We ran GGA-PBEsol on Ba3ZrTi2O9 in P4mm, #99 (ε_biax = +2.25% in the (001) plane) and found that its volume per atom is 13.7 Å³/atom.
When K2ZrWO6 in P4/mmm (at 12 GPa) is calculated with GGA-PBE, the volume per atom is 12.7 Å³/atom.
When ordered In0.75Ga0.25P in I422, #97 (at a pressure of 0.5 GPa) is calculated with GGA-PBE, the volume per atom is 20.4 Å³/atom.
When nickeline (NiAs) in P63/mmc (at 7.5 GPa) is calculated with PET-OMat-S (machine-learned potential), the volume per atom is 13.7 Å³/atom. When NiAs (P63/mmc) at ambient pressure is measured, the volume is 14.07 Å³/atom (diffraction).
We ran AM05 on ordered In0.5Ga0.5S0.5Te0.5 in Pm, #6 and found that its volume per atom is 29.8 Å³/atom.
When ordered Ba0.5Sr0.5TiO3 in P4/mmm, #123 (-0.8% [110] uniaxial strain) is calculated with GGA-PBEsol, the volume per atom is 12.1 Å³/atom.
We ran MACE-MPA-0 (machine-learned potential) on Ge2STe in R3m (+0.5% biaxial strain in the (10-10) plane) and found that its volume per atom is 24.8 Å³/atom.
We ran MACE-MPA-0+D3(BJ) (machine-learned potential) on ordered CdSe0.5Te0.5 in P-4m2, #115 and found that its volume per atom is 31.8 Å³/atom.
We ran MACE-MPA-0 (machine-learned potential) on Ga2Te5 in I4/m, #87 and found that its volume per atom is 32.8 Å³/atom.
We ran Stillinger-Weber (force field) on 4H-ZnS in P6_3mc, #186 (starting from P63mc structure 1) and found that its volume per atom is 19.7 Å³/atom. In experiments on it, the volume is 19.81 Å³/atom (4-layer polytype, diffraction).
When HfTa3NbC5 in I4mm, #107 is calculated with SevenNet-l3i5 (machine-learned potential), the volume per atom is 11.6 Å³/atom.
We ran GGA-PBE on CuPt-ordered GaAlAs2 in R3m and found that its volume per atom is 23.6 Å³/atom.
When NiAs-type NbS is calculated with SevenNet-0 (machine-learned potential), the volume per atom is 15.9 Å³/atom. In the lab, NbS (P63/mmc) shows a volume of 15.42 Å³/atom (diffraction).
We ran r²SCAN on ThNi2Ge2 in P4/nmm and found that its volume per atom is 16.6 Å³/atom.
We ran r²SCAN on YIr2Si2 in I4/mmm, #139 (at a pressure of 6 GPa) and found that its volume per atom is 15.9 Å³/atom. As measured, YIr2Si2 (P4/nmm) at ambient pressure has a volume of 16.12 Å³/atom (293 K, diffraction).
When Li4Ti5Ni3O16 in Cm, #8 is calculated with PBE+U, the volume per atom is 10.3 Å³/atom.